Simulation summary

MACE-MPA-0 (machine-learned potential) run on K3Ta2SbO9 (P-3m1) (remark: without LO-TO splitting) finished: highest-frequency Γ mode without LO–TO splitting = 850 cm^-1
rev-vdW-DF2 run on Y2RhSi (Amm2) (remark: without LO-TO splitting) finished: highest-frequency Γ mode without LO–TO splitting = 304 cm^-1
r²SCAN run on ordered In0.75Al0.25P0.25As0.75 (R3m), -1.5% uniaxial strain along [1-100] (remark: without LO-TO splitting) finished: highest-frequency Γ mode without LO–TO splitting = 365 cm^-1
r²SCAN run on AgSc2AsSe2 (I-4m2), +3% uniaxial strain along [100], other dimensions held (remark: without LO-TO splitting) finished: highest-frequency Γ mode without LO–TO splitting = 266 cm^-1
r²SCAN run on wurtzite BAs (remark: without LO-TO splitting) finished: highest-frequency Γ mode without LO–TO splitting = 710 cm^-1; vs experiment: BAs (zinc blende, F-43m): highest zone-centre phonon 698 cm⁻¹ (single crystal, 294 K, Raman spectroscopy)
r²SCAN+D3(BJ) run on Ge1 O2 (P-3m1) (remark: without LO-TO splitting) finished: highest-frequency Γ mode without LO–TO splitting = 621 cm^-1; vs experiment: Ge1 O2 (rutile-type, P42/mnm): highest zone-centre phonon 873 cm⁻¹ (300 K, micro-Raman spectroscopy)
r²SCAN run on Sr2PtO4 (strontium platinum oxide) (Cmmm), on the lattice of Ca2PtO4 (remark: without LO-TO splitting) finished: highest-frequency Γ mode without LO–TO splitting = 579 cm^-1
r²SCAN+D3(BJ) run on Hf1 S2 Se2 Sn1 (Cm), -1.5% uniaxial strain along [001] (remark: without LO-TO splitting) finished: highest-frequency Γ mode without LO–TO splitting = 321 cm^-1
PBEsol run on CsRbLi2TiSe4 (P2) (remark: without LO-TO splitting) finished: highest-frequency Γ mode without LO–TO splitting = 424 cm^-1
PBEsol run on Ga1 Mn1 O8 P2 (C2) (remark: without LO-TO splitting) finished: highest-frequency Γ mode without LO–TO splitting = 1138 cm^-1
r²SCAN run on Al3 As2 Sb1 (I-4m2), at 2 GPa (remark: without LO-TO splitting) finished: highest-frequency Γ mode without LO–TO splitting = 385 cm^-1
rVV10 run on Ga2 Se2 Te1 (R-3m), on the lattice of Sb2Se2Te (remark: without LO-TO splitting) finished: highest-frequency Γ mode without LO–TO splitting = 168 cm^-1
r²SCAN run on intermetallic Nb2Pt (I4/mcm), -0.8% biaxial strain in the (001) plane (remark: without LO-TO splitting) finished: highest-frequency Γ mode without LO–TO splitting = 262 cm^-1
PBEsol run on CaLaNb2O6 (calcium lanthanum niobium oxide) (R32) (remark: without LO-TO splitting) finished: highest-frequency Γ mode without LO–TO splitting = 664 cm^-1
MEAM (force field) run on A15 Fe (remark: without LO-TO splitting) finished: highest-frequency Γ mode without LO–TO splitting = 378 cm^-1
MACE-MPA-0 (machine-learned potential) run on intermetallic RuAg4 (R-3m), on the lattice of RuPt4 (remark: without LO-TO splitting) finished: highest-frequency Γ mode without LO–TO splitting = 214 cm^-1
rVV10 run on Sc2CF2 (R-3m), +0.75% biaxial strain in the (0001) plane (remark: without LO-TO splitting) finished: highest-frequency Γ mode without LO–TO splitting = 642 cm^-1
MACE-MPA-0 (machine-learned potential) run on Se6 Si2 Ti1 (P-31m) (remark: without LO-TO splitting) finished: highest-frequency Γ mode without LO–TO splitting = 261 cm^-1
r²SCAN run on C7 Pb1 Si6 (I-4m2) (remark: without LO-TO splitting) finished: highest-frequency Γ mode without LO–TO splitting = 912 cm^-1
PBEsol run on Ca4Zr3PbO12 (calcium zirconium lead oxide) (Im-3m) (remark: without LO-TO splitting) finished: highest-frequency Γ mode without LO–TO splitting = 840 cm^-1
r²SCAN run on MgHfN2 (magnesium hafnium nitride) (R-3m) (remark: without LO-TO splitting) finished: highest-frequency Γ mode without LO–TO splitting = 661 cm^-1
HSE06 run on CaCr2As2 (calcium chromium arsenide) (P-3m1) (remark: not the ground state; without LO-TO splitting) finished: highest-frequency Γ mode without LO–TO splitting = 220 cm^-1
PET-MAD-S 1.6 (machine-learned potential) run on Cd5SSe3Te (R3m), +2.4% uniaxial strain along [11-20] (remark: without LO-TO splitting) finished: highest-frequency Γ mode without LO–TO splitting = 270 cm^-1
MACE-MPA-0+D3(BJ) (machine-learned potential) run on Ca2Al2Se5 (calcium aluminum selenide) (P-3m1), +1.5% biaxial strain in the (0001) plane, other dimensions held (remark: without LO-TO splitting) finished: highest-frequency Γ mode without LO–TO splitting = 437 cm^-1